Q: What does PET-OMat-S (machine-learned potential) give for AsCrOsSb3 (space group Pm)?
A: The average volume per atom is 21 Å³ per atom.

Task: estimate the SevenNet-l3i5 (machine-learned potential) result for Hf4Ti4C5 (space group C2/m).
Answer: average volume per atom 14 Å³ per atom

Q: What does DFT-PBE give for FeNb4Si (space group P4/mcc)?
A: The average volume per atom is 16 Å³ per atom.

Q: What does optB88-vdW give for CPZr3 (space group R3c)?
A: The average volume per atom is 18 Å³ per atom.

Task: estimate the DFT (LDA) result for S5Se (space group C2) (remark: doubtful: it relaxed to a cell whose proportions differ from the given one's by over 8%).
Answer: average volume per atom 21 Å³ per atom

Task: estimate the MACE-MPA-0+D3(BJ) (machine-learned potential) result for O8SiSn3 (space group Pmmm).
Answer: average volume per atom 11 Å³ per atom

Q: What does PET-MAD-S 1.6 (machine-learned potential) give for rock-salt potassium bromide?
A: The average volume per atom is 36 Å³ per atom.
Measurements on it find a volume of 35.94 Å³/atom (diffraction).

Q: What does DFT-PBEsol give for O8SiSn2Ti (space group P3m1)?
A: The average volume per atom is 24 Å³ per atom.

Task: estimate the DFT-PBEsol result for beta-As2BaZn2.
Answer: average volume per atom 22 Å³ per atom
Experimentally, As2BaZn2 (Pnma) has a volume of 23.19 Å³/atom (diffraction).

Task: estimate the DFT-PBE result for Bi2F8InTl (space group Cm).
Answer: average volume per atom 22 Å³ per atom

Q: What does DFT-PBEsol give for C2O6Ti (space group C222)?
A: The average volume per atom is 11 Å³ per atom.

Q: What does PET-OMat-S+D3(BJ) (machine-learned potential) give for Te (tellurium) (space group P3_121)?
A: The average volume per atom is 33 Å³ per atom.
Experiment gives it a volume of 33.99 Å³/atom (diffraction).

Q: What does rev-vdW-DF2 give for zinc-blende gallium(III) antimonide?
A: The average volume per atom is 30 Å³ per atom.

Q: What does DFT-PBEsol give for AgMg3 (space group P6_3/mmc)?
A: The average volume per atom is 20 Å³ per atom.

Task: estimate the PET-MAD-S 1.6 (machine-learned potential) result for AgInTe2 (silver indium ditelluride) (space group I-42d).
Answer: average volume per atom 34 Å³ per atom
As measured, AgInTe2 (I-42d) has a volume of 33.02 Å³/atom (diffraction).

Task: estimate the SevenNet-0 (machine-learned potential) result for AlN3Sc2 (space group P-3m1).
Answer: average volume per atom 10 Å³ per atom

Task: estimate the DFT-PBE result for Al2GaIn5P8 (space group Fmm2).
Answer: average volume per atom 25 Å³ per atom

Q: What does SevenNet-l3i5 (machine-learned potential) give for Al4MoNi (space group I4/mmm)?
A: The average volume per atom is 17 Å³ per atom.

Task: estimate the PET-OMat-S (machine-learned potential) result for GePt2Si (space group Pmc2_1).
Answer: average volume per atom 16 Å³ per atom

Task: estimate the MACE-MPA-0 (machine-learned potential) result for GeHfO8Ti2 (space group C222).
Answer: average volume per atom 12 Å³ per atom

Task: estimate the DFT-PBEsol result for α-Bi2Pd (space group C2/m).
Answer: average volume per atom 25 Å³ per atom
In the lab, it shows a volume of 24.95 Å³/atom (diffraction).

Q: What does rSCAN give for Ba2ZrHfO6 (space group P4/mmm)?
A: The average volume per atom is 15 Å³ per atom.

Q: What does DFT-PBEsol give for Cu5Ni (space group C2/m)?
A: The average volume per atom is 11 Å³ per atom.

Q: What does PET-MAD-S 1.6 (machine-learned potential) give for Cd2Hg2MgZn3Se8 (space group Cm)?
A: The average volume per atom is 26 Å³ per atom.

Q: What does DFT (r2SCAN) give for MoSi6W2 (space group C222)?
A: The average volume per atom is 13 Å³ per atom.

Task: estimate the PET-MAD-S 1.6 (machine-learned potential) result for Bi2Se3 (dibismuth triselenide) (space group Pnma).
Answer: average volume per atom 30 Å³ per atom
Experimentally, it has a volume of 28.11 Å³/atom (diffraction).

Q: What does PET-OMat-S (machine-learned potential) give for VTaO4 (space group F222)?
A: The average volume per atom is 13 Å³ per atom.

Q: What does PET-MAD-S 1.6+D3(BJ) (machine-learned potential) give for MoSeTe (space group C2/m)?
A: The average volume per atom is 23 Å³ per atom.

Task: estimate the DFT-PBEsol result for Al5P3Sb2 (space group Cm).
Answer: average volume per atom 24 Å³ per atom

Task: estimate the MACE-MPA-0 (machine-learned potential) result for O4SiSn (space group Pnc2).
Answer: average volume per atom 10 Å³ per atom

Q: What does DFT (r2SCAN) give for Rh (space group Fm-3m)?
A: The average volume per atom is 14 Å³ per atom.
In the lab, it shows a volume of 13.75 Å³/atom (diffraction).

Task: estimate the PET-MAD-S 1.6 (machine-learned potential) result for VC (space group Immm).
Answer: average volume per atom 9 Å³ per atom
When VC (Fm-3m) is measured, the volume is 9.14 Å³/atom (diffraction).